Computed values

Rh3PtGa2 (P2/m), (001) plane strained biaxially by +1%; HISS; volume: 13.9 A^3/atom
TiTaB2 (Amm2); SevenNet-l3i5 (machine-learned potential); volume: 11.0 A^3/atom
MgScNS (P4/mmm); DFT (LDA); volume: 13.7 A^3/atom
Ti2C (P-3m1); mBEEF; volume: 13.0 A^3/atom
PdPtNi2GeSi (P4mm), -0.8% uniaxial strain along [110]; DFT-PBEsol; volume: 12.8 A^3/atom
IrO2 (P42/mnm), -1.5% uniaxial strain along [001]; DFT-PBEsol; volume: 10.5 A^3/atom; vs measured: unstrained IrO2 (P42/mnm): volume = 10.68 Å³/atom (diffraction)
Mg5CdTe2SSe3 (Pmm2); DFT-r2SCAN; volume: 22.4 A^3/atom
Rb2AuI (Fm-3m); SevenNet-l3i5 (machine-learned potential); volume: 42.0 A^3/atom